DFT results

When the (100) surface of Y4AsTe3 (I4/mmm) (9.0 Å film) is calculated with PBEsol, the calculated band gap is 0.00 eV.
We ran HSE06 on a (100)-oriented surface of UIr₂Si₂ (P4/nmm) (6.1 Å film) (remark: not the ground state) and found that its calculated band gap is 0.00 eV. Experimentally, bulk UIr2Si2 (CaBe2Ge2 type, P4/nmm) has a band gap of 0 eV (a metal, no gap).
We ran HSE12s on a (010)-oriented surface of MgTi₅N₆ (C2/m) (4.5 Å film) and found that its calculated band gap is 0.00 eV.
We ran HSEsol on a two-dimensional crystal of ZrSHBr (R3m) (1 layer) and found that its calculated band gap is 2.93 eV.
When Ni5Al3 (Cmmm) is calculated with HSE06, the calculated band gap is 0.00 eV.
When the (100) surface of AgGaO2 (Pna21) (8.2 Å film) is calculated with r2SCAN+rVV10, the calculated band gap is 0.64 eV. Experimentally, bulk AgGaO2 (Pna21) has a band gap of 2.19 eV (powder).
We ran HSE06 on a (11-20)-oriented surface of Zr₄GaPN₂ (P-6m2) (6.6 Å film) and found that its calculated band gap is 0.00 eV.
We ran TM on Cu₃Sb (R-3m) and found that its calculated band gap is 0.00 eV.